Simulation summary

CaGa2Al (Pnma), (001) surface, 5.6 Å film
functional: HISS
mean density of states in a window of roughly ±0.2 eV centred on E_F: 0.253 states/eV per atom

cadmium mercury zinc selenide (Cd4HgZnSe6) (#156), In at the Cd position (site 3 of 4), 1 in every 16 substituted
functional: HSE06
computed largest E_g near the Fermi energy: 0.884 eV
computed occupied-unoccupied gap: 0.000 eV

Mn2AuN (R-3m)
functional: WC
remark: doubtful: it includes the strain energy of another functional's geometry
ΔE_f: -0.36 eV per atom

Sr4Pb4SiGe3 (#6)
functional: r²SCAN
volume: 29.4 A^3/atom

cadmium mercury zinc telluride (CdHgZnTe3) (#156)
functional: vdW-DF3-opt2
computed occupied-unoccupied gap: 0.000 eV

CdSnO3 (Pnma)
functional: DD-RSH-CAM
computed largest E_g near the Fermi energy: 3.681 eV
computed occupied-unoccupied gap: 3.681 eV
experimental value: band gap 3.0 eV (powder)

potassium indium fluoride (K3InF4) (#160)
functional: PBEsol
elastic-constant Debye temperature T_D: 228.7 K

ε-Ti2N, (110)-oriented surface, 3.5 Å thick film
functional: r²SCAN
mean density of states in a window of roughly ±0.2 eV centred on E_F: 0.836 states/eV per atom

Zr3Ti3NiSb2 (P31m), V substituting for Ti, 1 in 9
functional: PBEsol
energy of substitution: 0.66 eV

Ir-Rh-Al compound IrRh2Al3 (#123), (101)-oriented surface, 11.3 Å thick film
functional: HSE12
remark: doubtful: it includes the strain energy of another functional's geometry
surface energy: 2.64 J/m^2

hafnium zirconium selenide (Hf4ZrSe10) (#12)
functional: r2SCAN+D3(BJ)
volume: 25.3 A^3/atom

magnesium boride (MgB7) (#12), P at the B position (site 1 of 5), 1 in every 56 substituted
functional: HSE06
remark: doubtful: it includes the strain energy of another functional's geometry
energy of substitution: 3.58 eV